DFT results

- AlInPAs (space group Cm, No. 8): PET-OMAD-S (machine-learned potential) mean atomic volume 24.0 Å³ per atom
- B₂AsP (space group Pmc2₁, No. 26): MS1 mean atomic volume 12.7 Å³ per atom
- Nb₂TiSi₅Ge (space group C2, No. 5): PET-OMat-S (machine-learned potential) mean atomic volume 14.9 Å³ per atom
- Pb₂Cd₂P₃Sb (space group C2, No. 5): DFT (PBEsol) mean atomic volume 28.4 Å³ per atom
- Cd₂Zn₂Fr₄Sb₃As (space group Imm2, No. 44): PET-MAD-S 1.6 (machine-learned potential) mean atomic volume 38.7 Å³ per atom
- TaIrNi4 (space group F-43m): hybrid DFT (HSE06) mean atomic volume 11.9 Å³ per atom
- Zn₂CdSe₃ (space group P31m, No. 157): hybrid DFT (HSE06) mean atomic volume 25.0 Å³ per atom
- AuBaAs (space group Cmcm, No. 63): DFT (PBEsol) mean atomic volume 26.8 Å³ per atom
- LiNbO3-type ZnGeO₃: hybrid DFT (HSE06) mean atomic volume 9.5 Å³ per atom
- Au₂VNb₂ (space group I4/mmm, No. 139): DFT (r2SCAN) mean atomic volume 16.8 Å³ per atom
- Ti2V2Si3 (space group C2/m): MACE-MPA-0 (machine-learned potential) mean atomic volume 13.9 Å³ per atom
- ZnGeWO₆ (space group P3̄1c, No. 163): DFT (PBEsol) mean atomic volume 10.1 Å³ per atom
- ordered AlAs₀.₅Sb₀.₅ (space group R3̄m, No. 166): PET-MAD-S 1.6 (machine-learned potential) mean atomic volume 20.9 Å³ per atom
- HfZr2Pt2Se10 (space group C2/m): r²SCAN+D3(BJ) mean atomic volume 24.2 Å³ per atom
- PdSr₂Ba₃ (space group Immm, No. 71): DFT (PBEsol) mean atomic volume 49.1 Å³ per atom
- Ag4C4N4Te3S (space group Pm): DFT (r2SCAN) mean atomic volume 24.6 Å³ per atom
- Ca2La2Ir8As5P3 (space group Imm2): DFT (PBEsol) mean atomic volume 18.2 Å³ per atom
- Hf2ZrTiS8 (space group Pm): HSE06+D3 mean atomic volume 22.0 Å³ per atom
- MoO₂Cl₂ (space group Cc, No. 9): rVV10 mean atomic volume 21.0 Å³ per atom
- AgBC₄N₄ (space group P4̄3m, No. 215): TPSS mean atomic volume 19.4 Å³ per atom
- rock-salt TiC (space group Fm-3m): LAK mean atomic volume 10.4 Å³ per atom [experiment: volume = 10.13 Å³/atom (diffraction)]
- TiHf₂SiGe (space group Cm, No. 8): MACE-MPA-0 (machine-learned potential) mean atomic volume 17.8 Å³ per atom
- PtPdZr₂Ge₂ (space group Pmc2₁, No. 26): DFT (r2SCAN) mean atomic volume 17.1 Å³ per atom
- Sc2Ni2Si (space group Immm): r²SCAN+rVV10 mean atomic volume 15.1 Å³ per atom